First-principles data

| crystal | space group | system | functional | remark | result | experiment |
|---|---|---|---|---|---|---|
| GeO₄Si | P2₁ | under biaxial strain of +1.6% in the (001) plane | GLLB-SC | - | calculated band gap 7.3 eV | - |
| InN₄Ti₃ | Pm3̄m | - | LDA | - | density of states within about 0.2 eV of the Fermi level 0.450 states/eV per atom; Young's modulus (Hill average) 383.6 GPa; elastic constant C11 488.9 GPa; elastic constant C12 171.2 GPa; elastic constant C44 146.2 GPa | - |
| BaBiBrS₂ | I4mm | - | SCAN | doubtful: it includes the strain energy of another functional's geometry | formation energy -1.2 eV/atom | - |
| FeB-type SiTi | Pnma | ε_[010] = -1.2%, uniaxial | SevenNet-0 (machine-learned potential) | - | energy relative to the unstrained cell 0.671 meV/atom; uniaxial stress, positive in tension -1.192 GPa | - |
| Ba₂FeO₆Ta | P4/mmm | under biaxial strain of -2% in the (001) plane | rev-vdW-DF2+U | not the ground state | density of states within about 0.2 eV of the Fermi level 0.045 states/eV per atom; spin polarisation near the Fermi level -32.84 %; largest spin moment on one atom 4.273 μB | - |
| MoSe₃TeW | P3m1 | - | rev-vdW-DF2 | without LO-TO splitting | highest zone-center phonon 337 cm-1 | - |
| α-Pt₂Si | - | under biaxial strain of +2.4% in the (110) plane | PBEsol | without LO-TO splitting | highest zone-center phonon 316 cm-1 | - |
| AlGaInP₃ | Imm2 | under biaxial strain of +3% in the (001) plane | r2SCAN | - | electron effective mass 0.23 m_e | - |
| Lu | P6₃/mmc | ε_[0001] = -0.75%, uniaxial | PBEsol | - | density of states within about 0.2 eV of the Fermi level 1.702 states/eV per atom; mean Fermi velocity 3.019 10⁵ m/s | - |
| zinc blende CdS | - | - | r2SCAN | - | formation energy -0.8 eV/atom | formation enthalpy -148 kJ/mol (give or take 0.022, at 298 K, by oxide melt solution calorimetry) |
| MgCdTe2 | P3m1 | +4.5% shear strain between [1-100] and [0001] | PBE | - | hole mass (harmonic mean over directions) 0.290 m_e; energy relative to the unstrained cell 2.353 meV/atom; shear stress 0.471 GPa | - |
| AlGa₂N₃ | Cm | ε_[100] = -1.5%, uniaxial | PBEsol | - | electron effective mass 0.22 m_e | - |
| ZnCd5Te6 | P31m | +1% biaxial strain in the (0001) plane | PET-MAD-S 1.6 (machine-learned potential) | - | volume 34 Å³/atom | - |
| SC16 AsGa | - | - | GFN1-xTB (tight binding) | - | bulk modulus 53 GPa | AsGa (phase not stated): bulk modulus 75.5 GPa (298 K, cubic, from single-crystal elastic constants) |
| Rh | - | - | rSCAN | - | volume 14 Å³/atom | volume 13.75 Å³/atom (diffraction) |
| Ta3Nb3AsP5 | Cm | - | PET-MAD-S 1.6 (machine-learned potential) | - | bulk modulus 169 GPa | - |
| Cu₃Li | I4/mmm | - | AM05 | - | calculated band gap 0.0 eV | - |
| SnGe7 | Pmm2 | - | PBEsol+D3(BJ) | - | calculated band gap 0.0 eV | SnGe7 (alloy, Fd-3m): band gap 0.49 eV (film, 4 K, photoluminescence peak) |
| CGeSi₂ | Pm | under biaxial strain of -0.75% in the (001) plane | r2SCAN | - | density of states within about 0.4 eV of the Fermi level 0.110 states/eV per atom | - |
| TaCoTi | P3m1 | - | EAM (force field) | - | lowest optical phonon at the zone centre (negative if imaginary) 70.52 cm⁻¹ | - |
| Ag₂Bi₂Cs₃K | Pm | - | HSE06@PBE | - | calculated band gap 1.2 eV | - |
| chalcopyrite MgSb₂Si | - | - | PBE | - | formation energy 0.0 eV/atom | - |
| AuSbSn₈ | C222 | - | LDA | - | density of states within about 0.2 eV of the Fermi level 0.497 states/eV per atom | - |
| S₃Se₄TeTi₄ | - | nanosheet | PET-MAD-S 1.6 (machine-learned potential) | - | formation energy -1.3 eV/atom | - |